DFT results

* Ca5MgS6 in C2/m, neutral missing calcium atom (site 1 of 3), cell size N_atoms = 36: r²SCAN (remark: doubtful: the moment doesn't fit the electron count, so bands are partly filled on this k-mesh) calculated largest energy gap near the Fermi level 2.995 eV, calculated HOMO-LUMO gap 0.000 eV
* Y8GeAs4S3 in R-3m, neutral B interstitial, 32-atom cell, from the pure elements: PET-MAD-S 1.6 (machine-learned potential) defect formation energy 2.52 eV
* ordered In0.375Al0.625P in R3m, neutral missing phosphorus atom (site 3 of 8), cell size N_atoms = 48: r²SCAN average outward breathing displacement of the defect's nearest neighbours -0.288 angstrom, maximum host-atom displacement Δr_max 0.409 angstrom
* TiMo3 in P2_1/m: PBEsol near-Fermi-level density of states (DOS, window half-width ≈ 0.2 eV) 0.639 states/eV per atom
* Mo2S3Se in Pmc21, sheet, 4 layers: HSE06+D3 average distance from each atom to its closest neighbor 2.400 angstrom, thickness d from the bottommost to the topmost atom 22.28 angstrom, average layer spacing d_avg 6.342 angstrom
* CrCo2Ge in Cmmm: PBEsol cell parameter a 5.553 angstrom, cell length b 5.556 angstrom, c 2.969 angstrom, crystal density 8.790 g cm⁻³, average distance from each atom to its closest neighbor 2.462 angstrom, mean Cr–neighbor distance (14 nearest neighbors) 2.625 angstrom
* CaHgO2(11-20) surface in P6_3/mmc, 5.3 Å thick layer: HISS (remark: doubtful: it includes the strain energy of another functional's geometry) γ_surf 0.65 J m-2
* Fe2Co3Ga in P2/m: r²SCAN magnetic moment 1.67 μ_B/atom
* BaPd2Al3 in Cmcm, silver substitutional on palladium, on 1 of 8 sublattice sites: r²SCAN near-Fermi-level density of states (DOS, window half-width ≈ 0.4 eV) 0.409 states/eV per atom
* CoCu2Al(010) surface in C2/m, 8.1 Å thick layer: r²SCAN+rVV10 work function 4.09 eV
* hexagonal yttria in P-3m1, sodium substitutional on yttrium, on 1 of 18 sublattice sites: PBEsol cell parameter a 3.649 angstrom, c 5.791 angstrom, ⟨d_NN⟩ (dopant site, 7-fold coordination) 2.555 angstrom, volume change per atom 0.807 %
* delafossite silver indium oxide in R-3m, germanium substitutional on silver, on 1 of 13 sublattice sites: HSE06 calculated largest energy gap near the Fermi level 1.424 eV, calculated HOMO-LUMO gap 0.000 eV; vs observed: undoped AgInO2 (R-3m): band gap = 2.0 eV
* CdPbP2 in I-42d: r²SCAN bulk modulus K 56 GPa
* ZnCdS2 in Pm: SCAN+rVV10 (remark: doubtful: it includes the strain energy of another functional's geometry) formation energy referenced to the R3m phases of CdS and ZnS 14.43 meV per atom
* In2S2Se in C2/c: r²SCAN calculated direct gap E_g,dir 0.713 eV
* Cd4Zn6Se3STe6 in Cm: r²SCAN cell volume per atom 28.3 Å3/atom
* Pd12AgSn3 in P4/mmm, cadmium substitutional on tin (site 1 of 2), on 1 of 6 sublattice sites: PBEsol near-Fermi-level density of states (DOS, window half-width ≈ 0.4 eV) 0.764 states/eV per atom
* In5Ga2As3Sb4 in Cm, neutral missing arsenic atom (next to 4 In), cell size N_atoms = 42: r²SCAN average outward breathing displacement of the defect's nearest neighbours -0.383 angstrom, maximum host-atom displacement Δr_max 1.085 angstrom
* In4Sb3Se in I-42m, tungsten substitutional on antimony (site 2 of 2), on 1 of 12 sublattice sites: r²SCAN substitution energy 4.85 eV
* Ir2Cu2S5O in P1: optPBE-vdW near-Fermi-level density of states (DOS, window half-width ≈ 0.4 eV) 0.604 states/eV per atom
* NbAu2Ag in R3m: HSE06 near-Fermi-level density of states (DOS, window half-width ≈ 0.2 eV) 0.421 states/eV per atom, Fermi velocity averaged over the Fermi surface 7.059 10⁵ m/s
* SrIn6Ga2 in P4/mmm, germanium substitutional on gallium, on 1 of 8 sublattice sites: PBEsol near-Fermi-level density of states (DOS, window half-width ≈ 0.4 eV) 0.411 states/eV per atom
* Tl2InTiCl6 in R-3: r²SCAN cell parameter a 7.899 angstrom, c 16.33 angstrom
* BeInAlSe4 in I-4, neutral missing beryllium atom, pure-element reservoirs, 56-atom supercell: r²SCAN defect formation energy 3.35 eV
* CsSnF2Br(010) surface in Cm, 7.1 Å thick layer: HSE12s E_vac − E_VBM 6.25 eV
* BaMg2AuZn in I4mm, (100) surface, 9.0 Å film: r²SCAN near-Fermi-level density of states (DOS, window half-width ≈ 0.2 eV) 0.579 states/eV per atom
* SrSe3 in P-42_1m: HSE06 crystal density 5.151 g cm⁻³, average distance from each atom to its closest neighbor 2.593 angstrom, cell parameter a 7.180 angstrom, c 4.060 angstrom, ⟨d_NN⟩ for Se 2.369 angstrom
* pilsenite (Bi4Te3) in R-3m: PET-OMAD-S+D3(BJ) (machine-learned potential) cell volume per atom 31.7 Å3/atom; vs observed: volume = 34.22 Å³/atom (diffraction)
* ordered YSi1.5Ge1.5 in C2/m: HSE06 near-Fermi-level density of states (DOS, window half-width ≈ 0.4 eV) 0.295 states/eV per atom
* BaZnTiSe4(101) surface in P4/nbm, 9.6 Å thick layer: HSE06 conduction band minimum below the vacuum level 3.28 eV
* ordered Cd0.25Zn0.75Te in R3m, gallium substitutional on cadmium, on 1 of 4 sublattice sites: HSE06 (remark: doubtful: it includes the strain energy of another functional's geometry) substitution energy 1.24 eV
* BaGa(100) surface in I4/mmm, 14.6 Å thick layer: r²SCAN work function 3.13 eV